DFT results

According to r2SCAN+rVV10, Tl2AgFeBr6 (I4/m) has a maximum atomic magnetic moment μ_max of 3.86 Bohr magnetons, a saturation magnetisation μ_0M_s of 0.00 T and a ferromagnetic stabilization energy relative to the lowest competing magnetic order of -65 meV per magnetic atom.
According to r2SCAN+rVV10, TaSCl (P63mc) has a V/N of 19.2 Å3/atom.
According to HSEsol, NaGeCl3 (P63) has a net magnetization of 0.00 μ_B/atom.
At the PBE level, La2MnVO6 (P21/c) shows a maximum atomic magnetic moment μ_max of 3.70 Bohr magnetons, a saturation magnetisation μ_0M_s of 0.00 T and a ferromagnetic stabilization energy relative to the lowest competing magnetic order of -6 meV per magnetic atom.
At the r2SCAN level, Sr7Mn2O11 (I4/mmm) shows a maximum atomic magnetic moment μ_max of 2.38 Bohr magnetons, a saturation magnetisation μ_0M_s of 0.00 T and a ferromagnetic stabilization energy relative to the lowest competing magnetic order of -97 meV per magnetic atom.
According to an optimally tuned hybrid (PBE-based, with a spin-orbit correction), PbHfO3 (R3c) has a theoretical Eg^dir − Eg (optimally tuned hybrid) of 0.00 eV.
According to r2SCAN, Ca9Ag2Zn7 (P2/m) has a heat of formation of -0.20 eV per atom.
According to r2SCAN, LuCuS2 (P3m1) has a shear modulus of 40 GPa and a tensile modulus of 103 GPa.
At the r2SCAN level, CsMgH3 (Pm-3m) shows a heat of formation of -0.28 eV per atom.
At the r2SCAN+rVV10 level, CsBe2(BO3)F2 (R32) shows a V/N of 13.3 Å3/atom. In experiments on CsBe2(BO3)F2 (R32), the volume is 13.58 Å³/atom (293 K, diffraction).
According to r2SCAN+U+rVV10, MnMoBr6 (R-3) has a maximum atomic magnetic moment μ_max of 4.50 Bohr magnetons, a saturation magnetisation μ_0M_s of 0.38 T, a magnitude of the spin polarization at the Fermi level of 100 % and a ferromagnetic stabilization energy relative to the lowest competing magnetic order of 12 meV per magnetic atom.
According to r2SCAN, Fe9Co4Si3 (Fm-3m) has a net magnetization of 1.70 μ_B/atom.
At the r2SCAN level, YbMgGe (P-62m) shows a bulk modulus B0 of 57 GPa.
According to r2SCAN, K2FeO4 (P-3m1) has a density of 2.75 g cm⁻³ and an atomisation energy per atom of 4.06 eV per atom. Measurements on K2FeO4 (Pnma) find a density of 2.829 g/cm³.
According to r2SCAN+U+rVV10, NiMn12Cl21F5 (P1) (remark: the magnetic order is undecided) has a net magnetization of 1.59 μ_B/atom.
According to r2SCAN, ZrNiAl (P-62m) has a net magnetization of 0.00 μ_B/atom.